Ta2Pd (P4/nmm) by HISS+SOC -> mean density of states in a window of roughly ±0.2 eV centred on EF 0.640 states/eV per atom
Sc₂Si (P6̄2m), cell parameters taken from Ti₂Si by OFR2 -> mean density of states in a window of roughly ±0.2 eV centred on EF 1.079 states/eV per atom
W₂V₂Si₃Ge (Pm) by WC -> mean density of states in a window of roughly ±0.2 eV centred on EF 0.604 states/eV per atom
Y₃ScIr₄ (P4/mmm) by HSE06 -> mean density of states in a window of roughly ±0.2 eV centred on EF 0.231 states/eV per atom
AuCd-type NbPt, +0.8% [001] uniaxial strain by HSE06 -> mean density of states in a window of roughly ±0.2 eV centred on EF 0.622 states/eV per atom, mean Fermi velocity ⟨vF⟩ 4.970 10⁵ m/s, elastic strain energy 1.130 meV/atom, uniaxial stress (+ tensile, − compressive) 2.564 GPa
Si₄C₃Ge (P4̄3m), biaxially strained by +3% in the (001) plane by MS-PBEl (remark: doubtful: the k-mesh, or the interpolation on it, may be too coarse) -> mean density of states in a window of roughly ±0.2 eV centred on EF 0.123 states/eV per atom
Ag (Fm3̄m), biaxially strained by +1.5% in the (111) plane by LAK -> mean density of states in a window of roughly ±0.2 eV centred on EF 0.276 states/eV per atom, mean Fermi velocity ⟨vF⟩ 14.43 10⁵ m/s, free-carrier plasma energy averaged over all directions 8.903 eV, in-plane Drude plasma frequency 8.877 eV, bare c-axis plasma frequency ωp,c 8.955 eV, ρ × λ (directional average) 9.199 10⁻¹⁶ Ω m²; vs observed: unstrained Ag (Fm-3m): plasma energy = 9.1 eV (300 K, infrared Drude fit), plasma energy = 9.01 eV (Drude fit by eye to infrared optical constants), plasma energy = 9.2 eV (Drude fit with constant interband permittivity)
SiSe₂F₅ (C2/m), strained +2.25% in shear between [100] and [010] by r2SCAN+SOC -> mean density of states in a window of roughly ±0.2 eV centred on EF 0.111 states/eV per atom
W₇Ir (C2/m) by AM05 -> mean density of states in a window of roughly ±0.2 eV centred on EF 0.727 states/eV per atom
BaRhZn₂ (R3̄m) by r2SCAN+SOC -> mean density of states in a window of roughly ±0.2 eV centred on EF 0.482 states/eV per atom
L12 Pt₃Pd, cell parameters taken from Pt₃Ag by PBEsol -> mean density of states in a window of roughly ±0.2 eV centred on EF 1.881 states/eV per atom, free-carrier plasma energy averaged over all directions 7.559 eV, ρ × λ (directional average) 4.138 10⁻¹⁶ Ω m²
ZrGe₂ (Fddd) by PBEsol -> mean density of states in a window of roughly ±0.2 eV centred on EF 0.323 states/eV per atom, free-carrier plasma energy averaged over all directions 5.318 eV, ρ × λ (directional average) 13.80 10⁻¹⁶ Ω m²
BaCd₅ (P6/mmm) by HSEsol+SOC (remark: doubtful) -> mean density of states in a window of roughly ±0.2 eV centred on EF 0.381 states/eV per atom
Nb₂MoPt (P4/mmm), cell parameters taken from Nb₂MoCu by HSE06 -> mean density of states in a window of roughly ±0.2 eV centred on EF 0.739 states/eV per atom, mean Fermi velocity ⟨vF⟩ 4.650 10⁵ m/s
TiMo₃Ru₄ (P6̄m2) by vdW-DF-C09 -> mean density of states in a window of roughly ±0.2 eV centred on EF 1.095 states/eV per atom
La₄SiSeS₂ (P2/m) by PBEsol -> mean density of states in a window of roughly ±0.2 eV centred on EF 0.416 states/eV per atom, G_VRH 41.10 GPa, E_Hill 104.5 GPa, Poisson's ratio (Voigt–Reuss–Hill average) 0.272, isotropic aggregate VP 4.792 km/s, transverse wave speed cT in a polycrystalline solid 2.683 km/s